First-principles data

Within DFT-r2SCAN, LaPt5 in P6/mmm, No. 191 is found to have an atomic volume of 18.7 Å³ per atom. Experimentally, it has a volume of 18.42 Å³/atom (diffraction).

Within SevenNet-0 (machine-learned potential), NiP4Si3 in I-42m, No. 121 (-1% biaxial strain parallel to (001)) is found to have an atomic volume of 17.6 Å³ per atom. In experiments on unstrained NiP4Si3 (I-42m), the volume is 17.22 Å³/atom (diffraction).

body-centered cubic Na (-0.5% biaxial strain parallel to (110)) was studied in DFT-PBEsol (remark: doubtful), where its atomic volume equals 36.2 Å³ per atom. Experimentally, unstrained Na (Im-3m) has a volume of 39.49 Å³/atom (293 K, diffraction).

Within PET-MAD-S 1.6 (machine-learned potential), Be2CaP2 in P-3m1, No. 164 is found to have an atomic volume of 16.1 Å³ per atom.